{"formula": "BaRuO4", "sg": "P2_1/c, no. 14", "case": "S atom occupying an O lattice site (site 4 of 4), 1 in 16", "xc": "HSE", "lattice constant a [Å]": 7.375, "b-axis lattice constant [Å]": 7.861, "unit cell dimension c [Å]": 9.396, "avg. dopant–NN distance [Å]": 2.146, "per-atom volume change ΔV/V0 [%]": 2.608}
{"formula": "KBrF4", "sg": "I4/mcm", "case": "Ba substituting for K, 1 in 4", "xc": "r²SCAN", "lattice constant a [Å]": 6.210, "unit cell dimension c [Å]": 11.22, "average of the 8 shortest interatomic distances from the doping site [Å]": 2.680, "per-atom volume change ΔV/V0 [%]": 2.855}
{"formula": "YB4", "sg": "P4/mbm, no. 127", "case": "Zr atom occupying an Y lattice site, 1 in 8", "xc": "r²SCAN", "lattice constant a [Å]": 7.077, "unit cell dimension c [Å]": 4.004, "average of the 18 shortest interatomic distances from the doping site [Å]": 2.795, "per-atom volume change ΔV/V0 [%]": -1.075}
{"formula": "V5Sb4", "sg": "I4/m, no. 87", "case": "Nb atom occupying a vanadium lattice site (12-fold site), 1 in 15", "xc": "r²SCAN", "lattice constant a [Å]": 9.898, "unit cell dimension c [Å]": 3.441, "average of the 12 shortest interatomic distances from the doping site [Å]": 2.830, "per-atom volume change ΔV/V0 [%]": 0.777}
{"formula": "La9Ru4In5", "sg": "I4/mmm, no. 139", "xc": "r²SCAN", "lattice constant a [Å]": 10.89, "unit cell dimension c [Å]": 8.369}
{"formula": "Ti5Te4", "sg": "I4/m, no. 87", "xc": "r²SCAN", "lattice constant a [Å]": 10.19, "unit cell dimension c [Å]": 3.760, "observed": "a = 10.164, c = 3.772 Å (diffraction)"}
{"formula": "Mo4GaGeC2", "sg": "P-6m2, no. 187", "case": "Zn atom occupying a Ge lattice site, 1 in 4", "xc": "r²SCAN", "lattice constant a [Å]": 3.090, "unit cell dimension c [Å]": 12.81, "average of the 6 shortest interatomic distances from the doping site [Å]": 2.740, "per-atom volume change ΔV/V0 [%]": -0.300}
{"formula": "Li4Ba3Bi4", "sg": "C2/m, no. 12", "case": "Sb atom occupying a Bi lattice site (6-fold site), 1 in 12", "xc": "r²SCAN", "lattice constant a [Å]": 9.357, "b-axis lattice constant [Å]": 16.80, "unit cell dimension c [Å]": 5.100, "average of the 6 shortest interatomic distances from the doping site [Å]": 2.990, "per-atom volume change ΔV/V0 [%]": -0.422}
{"formula": "Cs2Al2As2O9", "sg": "P-1, no. 2", "case": "P atom occupying an As lattice site, 1 in 8", "xc": "HSE", "lattice constant a [Å]": 5.057, "b-axis lattice constant [Å]": 7.276, "unit cell dimension c [Å]": 8.340, "average of the 4 shortest interatomic distances from the doping site [Å]": 1.539, "per-atom volume change ΔV/V0 [%]": -0.695}
{"formula": "D022 VAl3", "case": "Gd atom occupying a vanadium lattice site, 1 in 9", "xc": "GGA-PBEsol", "lattice constant a [Å]": 3.776, "unit cell dimension c [Å]": 8.376, "average of the 12 shortest interatomic distances from the doping site [Å]": 2.850, "per-atom volume change ΔV/V0 [%]": 3.624}
{"formula": "ZrRuAl", "sg": "P31m, no. 157", "case": "Cd atom occupying an Al lattice site, 1 in 9", "xc": "r²SCAN", "lattice constant a [Å]": 7.323, "unit cell dimension c [Å]": 3.320, "average of the 4 shortest interatomic distances from the doping site [Å]": 2.755, "per-atom volume change ΔV/V0 [%]": 0.995}
{"formula": "Ti2Rh4Ni2B", "sg": "I4/mmm, no. 139", "case": "Hf atom occupying a Ti lattice site, 1 in 8", "xc": "r²SCAN", "lattice constant a [Å]": 5.563, "unit cell dimension c [Å]": 7.395, "average of the 12 shortest interatomic distances from the doping site [Å]": 2.766, "per-atom volume change ΔV/V0 [%]": 0.853}
{"formula": "Al2SiS", "sg": "I-42d, no. 122", "case": "Ni atom occupying an Al lattice site, 1 in 32", "xc": "r²SCAN", "lattice constant a [Å]": 5.530, "unit cell dimension c [Å]": 11.20, "average of the 4 shortest interatomic distances from the doping site [Å]": 2.288, "per-atom volume change ΔV/V0 [%]": -1.099}
{"formula": "elpasolite Rb2NaAlF6", "case": "vanadium atom occupying an Al lattice site, 1 in 4", "xc": "r²SCAN", "lattice constant a [Å]": 8.303, "average of the 6 shortest interatomic distances from the doping site [Å]": 1.942, "per-atom volume change ΔV/V0 [%]": 1.597}
{"formula": "MgCuVO4", "sg": "Cmcm, no. 63", "case": "Cl atom occupying an O lattice site (4-fold site), 1 in 16", "xc": "HSE", "lattice constant a [Å]": 5.847, "b-axis lattice constant [Å]": 8.711, "unit cell dimension c [Å]": 6.364, "avg. dopant–NN distance [Å]": 2.280, "per-atom volume change ΔV/V0 [%]": 4.477}
{"formula": "rock-salt CdS", "sg": "Fm-3m", "case": "Te substituting for Cd, 1 in 16", "xc": "r²SCAN", "lattice constant a [Å]": 5.483, "average of the 6 shortest interatomic distances from the doping site [Å]": 2.749, "per-atom volume change ΔV/V0 [%]": 1.652}
{"formula": "Zr5CSb3", "sg": "P6_3/mcm, no. 193", "case": "Ti atom occupying a Zr lattice site (17-fold site), 1 in 20", "xc": "r²SCAN", "lattice constant a [Å]": 8.399, "unit cell dimension c [Å]": 5.862, "average of the 2 shortest interatomic distances from the doping site [Å]": 2.096, "per-atom volume change ΔV/V0 [%]": -0.328}
{"formula": "Ni3GeS4", "sg": "I-42m, no. 121", "case": "Sb atom occupying a Ni lattice site (site 1 of 2), 1 in 12", "xc": "GGA-PBEsol", "lattice constant a [Å]": 5.110, "unit cell dimension c [Å]": 10.41, "average of the 4 shortest interatomic distances from the doping site [Å]": 2.589, "per-atom volume change ΔV/V0 [%]": 4.120}
{"formula": "ThCd2", "sg": "P6/mmm, no. 191", "xc": "r²SCAN", "lattice constant a [Å]": 5.062, "unit cell dimension c [Å]": 3.437, "observed": "a = 5.005, c = 3.514 Å (AlB2 type)"}
{"formula": "Hf2MoO6", "sg": "P-1, no. 2", "xc": "GGA-PBEsol", "lattice constant a [Å]": 3.292, "b-axis lattice constant [Å]": 4.044, "unit cell dimension c [Å]": 7.863}
{"formula": "Ta3Si5C8", "sg": "Pm, no. 6", "xc": "r²SCAN", "lattice constant a [Å]": 5.703, "b-axis lattice constant [Å]": 3.176, "unit cell dimension c [Å]": 10.46}
{"formula": "MgBeSe2", "sg": "I-42d, no. 122", "case": "I atom occupying a Se lattice site, 1 in 16", "xc": "r²SCAN", "lattice constant a [Å]": 5.684, "unit cell dimension c [Å]": 10.76, "average of the 2 shortest interatomic distances from the doping site [Å]": 2.815, "per-atom volume change ΔV/V0 [%]": 1.970}
{"formula": "Ge2Bi2Te5", "sg": "R3m", "case": "Sb substituting for Bi (site 2 of 2), 1 in 8", "xc": "r2SCAN+rVV10", "lattice constant a [Å]": 4.255, "unit cell dimension c [Å]": 54.26, "average of the 6 shortest interatomic distances from the doping site [Å]": 3.106, "per-atom volume change ΔV/V0 [%]": -0.444}
{"formula": "Ba6Ni5O15", "sg": "R32, no. 155", "case": "Mg atom occupying a Ni lattice site (site 3 of 3), 1 in 5", "xc": "r²SCAN", "lattice constant a [Å]": 10.11, "unit cell dimension c [Å]": 12.63, "average of the 6 shortest interatomic distances from the doping site [Å]": 2.043, "per-atom volume change ΔV/V0 [%]": 2.872}
{"formula": "SrBi2O6", "sg": "P-31m", "xc": "r²SCAN", "lattice constant a [Å]": 5.586, "unit cell dimension c [Å]": 5.367, "observed": "a = 5.541, c = 5.34 Å (diffraction)"}
{"formula": "In4HgTe3", "sg": "P2/c, no. 13", "case": "As atom occupying a Te lattice site (site 2 of 3), 1 in 12", "xc": "r²SCAN", "lattice constant a [Å]": 7.614, "b-axis lattice constant [Å]": 8.778, "unit cell dimension c [Å]": 7.508, "average of the 6 shortest interatomic distances from the doping site [Å]": 2.893, "per-atom volume change ΔV/V0 [%]": -1.458}
{"formula": "Zr3TiN4", "sg": "I4/mmm", "xc": "r²SCAN", "lattice constant a [Å]": 4.521, "unit cell dimension c [Å]": 9.006}
{"formula": "GeS2", "sg": "P42/nmc", "xc": "r2SCAN+D3(BJ)", "lattice constant a [Å]": 3.472, "unit cell dimension c [Å]": 10.99, "D_calc [g/cm3]": 3.427, "average distance from each atom to its closest neighbor [Å]": 2.233, "average distance d_avg from Ge to the 4 nearest atoms [Å]": 2.233, "observed": "a = 3.469, c = 10.975 Å (powder, Rietveld refinement); GeS2 (phase not stated): density = 2.942 g/cm³"}
{"formula": "HfCo2BGe", "sg": "I4mm, no. 107", "xc": "r²SCAN", "lattice constant a [Å]": 3.603, "unit cell dimension c [Å]": 9.263, "D_calc [g/cm3]": 10.49, "average distance from each atom to its closest neighbor [Å]": 2.216, "average distance d_avg from Ge to the 5 nearest atoms [Å]": 2.288}
{"formula": "KSmTe2", "sg": "R-3m, no. 166", "xc": "GGA-PBEsol", "lattice constant a [Å]": 4.557, "unit cell dimension c [Å]": 24.10, "D_calc [g/cm3]": 5.113, "average distance from each atom to its closest neighbor [Å]": 3.225, "average distance d_avg from Sm to the 6 nearest atoms [Å]": 3.132}
{"formula": "IrB3", "sg": "P63/mmc", "xc": "r²SCAN", "lattice constant a [Å]": 2.929, "unit cell dimension c [Å]": 9.184}
{"formula": "La6RuIr2Rh", "sg": "R3", "case": "Hf substituting for La (site 2 of 2), 1 in 18", "xc": "r²SCAN", "lattice constant a [Å]": 7.184, "unit cell dimension c [Å]": 19.45, "average of the 4 shortest interatomic distances from the doping site [Å]": 2.662, "per-atom volume change ΔV/V0 [%]": -1.776}